Calculated properties

| crystal | symmetry | theory | remark | cell volume per atom [A^3/atom] | measured |
|---|---|---|---|---|---|
| Ca2Ir2GaSi | P4mm | r2SCAN+SOC | - | 20.3 | - |
| Al2S3 | R-3c | WC | - | 17.4 | - |
| V2CaSr2O7 | Amm2 | PET-OMAD-S (machine-learned potential) | - | 11.8 | - |
| SnNa2I4 | Cmmm | PET-OMat-S (machine-learned potential) | - | 40.1 | - |
| Cu8Sb | I4/mmm | PBEsol | - | 12.5 | - |
| Pd2Co3Fe5 | P4/mmm | PET-OMat-S (machine-learned potential) | - | 12.4 | - |
| Co3W | Pmmn | EAM (force field) | doubtful: it relaxed to a cell whose proportions differ from the given one's by over 8% | 12.1 | Co3W (P63/mmc): volume 11.69 Å³/atom (diffraction) |
| TlYGeBr6 | P312 | PBEsol | - | 34.7 | - |
| FeSi-type RuSi | - | r²SCAN | - | 13.0 | - |
| Ta3Mo | Pmma | PET-OMat-S (machine-learned potential) | - | 17.6 | - |
| BaMoW2Se3 | P21/m | PBEsol | - | 21.9 | - |
| Pd2CuAgBr12 | C2/m | rev-vdW-DF2 | - | 27.6 | - |
| Sn2Ge6Se3STe4 | Pm | PET-OMat-S (machine-learned potential) | - | 27.1 | - |
| SnAu6Ag2 | Imm2 | PBEsol | - | 17.5 | - |
| PbLa2O5 | Pbam | SCAN+rVV10 | - | 14.0 | - |
| InAu4Pd | P-1 | PBEsol | - | 17.1 | - |